First-principles data

formula & symmetry & case & method & remark & result & measured \\
\hline
hexagonal CdTe & - & - & PBEsol & - & atomic volume 34 A^3/atom & CdTe (F-43m): volume = 34.01 Å³/atom (diffraction) \\
AlIn$_{2}$As$_{2}$Sb & P3m1, no. 156 & under 2 GPa & r2SCAN & - & volume change -3.324 % & - \\
D022 TiAl3 & I4/mmm & - & r2SCAN & - & formation energy -0.4 eV/atom & formation enthalpy = -34 kcal/mol \\
NbWS2Se2 & - & sheet, +1.5% biaxial strain in its plane & PBEsol & - & work function φ 5.7 eV & - \\
Pb$_{2}$Au$_{3}$Ag$_{3}$ & R3m, no. 160 & - & PBEsol & - & calculated VBM–CBM gap 0.0 eV & - \\
Co9S8 & Fm-3m & -3% uniaxial strain along [001], other dimensions held & PBEsol & - & density of states N(E) averaged over approximately E$_{F}$ ± 0.4 eV 0.375 states/eV per atom; energy relative to the unstrained structure 11.34 meV/atom; stress along the uniaxial loading direction (positive for tension) -9.396 GPa & - \\
Hf$_{2}$SnPbO$_{6}$ & P4/mmm, no. 123 & - & MACE-MPA-0 (machine-learned potential) & - & stiffness matrix element C44 58.89 GPa; Hill-averaged Poisson ratio 0.303; polycrystalline longitudinal elastic wave velocity v$_{l}$ 5.504 km s⁻¹; polycrystalline transverse sound velocity 2.924 km s⁻¹; Debye temperature from elastic wave velocities 400.8 K & - \\
Nb$_{2}$Ta$_{2}$AsP$_{3}$ & C2, no. 5 & uniaxial strain ∥ [010]: -1% & PBEsol & - & atomic volume 16 A^3/atom & - \\
Ga2AlAs3 & Imm2 & +0.8% uniaxial strain along [010] & SevenNet-0 (machine-learned potential) & - & energy relative to the unstrained structure 0.359 meV/atom; stress along the uniaxial loading direction (positive for tension) 0.612 GPa & - \\
Sn$_{2}$BiNaO$_{6}$ & C2/m, no. 12 & - & PBE & - & a-axis lattice constant 11.27 Å; unit-cell edge length b 5.725 Å; lattice constant c 5.734 Å; ρ$_{calc}$ 5.490 g/cm³; mean nearest-neighbour distance 2.075 Å; lattice parameter β (conventional cell) 112.5 deg & - \\
InAlSb2 & P3m1 & - & PET-OMat-S (machine-learned potential) & - & stiffness matrix element C44 18.48 GPa & - \\
δ-MoN & P6$_{3}$mc, no. 186 & +1.6% equibiaxial strain in (0001), other strain components zero & r2SCAN & doubtful & energy relative to the unstrained structure 11.29 meV/atom & - \\